Calculated properties

Within GGA-PBEsol, tetragonal N5 Sc4 Ti1 (I4/mmm) is found to have an electrical resistivity at 300 K of 24.7 μΩ-cm. Within GGA-PBEsol, LuFe4P2 (P42/mnm) is found to have an E_form of -0.80 eV/atom. The (-1 1 1) facet of triclinic Mg1 Ni1 O8 P2 Sr1 (P-1) was studied in r2SCAN+U, where its surface energy equals 0.73 J m⁻². Within AMSET without the carriers' screening of phonons (r2SCAN's bands fitted to HSE06's, with spin-orbit coupling), tetragonal Al2 Ge1 Te1 (I-42d) is found to have an AMSET-calculated hole mobility μh at 900 K of 37 cm2/V·s, a (S²σ)_max for hole doping (AMSET, T = 900 K) of 41.6 μW/(cm K²), a Seebeck coefficient calculated with AMSET at 900 K and a hole concentration of 10¹⁹ cm⁻³ of 455 μV K⁻¹, a peak p-type ZT at 900 K with an assumed lattice thermal conductivity of 1.48, a hole drift mobility along the second-best axis at T = 900 K from AMSET of 39 cm2/V·s and a 1/τ_POP (holes, pure crystal, 900 K) of 69.7 per ps. Within HSE06+D3, ZrSnS3 (Pnma) is found to have a calculated Eg (direct) of 1.28 eV, a volumetric mass density of 4.51 g/cc and a decomposition energy ΔEd (compound minus competing phases) of -9 meV atom⁻¹. When it is measured, the band gap is 1.16 eV (powder, optical measurement) and the density is 4.302 g/cm³ (orthorhombic, calculated from X-ray cell). aluminum arsenide was studied in HSE, where its calculated band-gap energy equals 2.10 eV. In the lab, AlAs (F-43m) shows a band gap of 2.17 eV (300 K, indirect). KSbP2Se6 (P21) (wavelength: 355, thickness: 2000, diameter: 80, bias: 5, gap: HSE06, bands: semilocal) was studied in AMSET (on r2SCAN's bands), where its electron mobility in the photodiode equals 2.0 cm2/V·s and its mobility μp of holes in the photodiode material equals 2.3 cm2/V·s. hexagonal Ga1 Ge1 Mg4 Pt2 (P-6m2) was studied in anisotropic Eliashberg theory in r2SCAN, where its Tc within anisotropic Migdal-Eliashberg theory at the r2SCAN level equals 0.0 K. Within r²SCAN, the (20-21) facet of hexagonal Au1 Co1 O2 (P6_3/mmc) (NM calculation) (remark: may be polar) is found to have a surface energy of 1.45 J m⁻². Within r²SCAN, the (3 2 1) facet of tetragonal Fe1 Pt1 Zr4 (I422) is found to have a surface energy of 1.86 J m⁻². Within r2SCAN's bands with HSE06's correction to the gap (without spin-orbit coupling), ilmenite-type sodium niobate (R-3) (temperature: 300, carriers: holes, doping: 19) is found to have a calculated bandgap used in the calculation of 5.60 eV. Within G0W0 from r2SCAN, A15 V3Co is found to have a G0W0 electron lifetime at 2 eV of 4.8 fs, a G0W0 electron inelastic mean free path at 2 eV of 1.07 nm, a G0W0 electron inelastic mean free path at 5 eV of 0.6 nm, a G0W0 hole lifetime at 2 eV of 5.6 fs and a hot-hole inelastic mean free path λh at 2 eV from one-shot GW of 0.8 nm.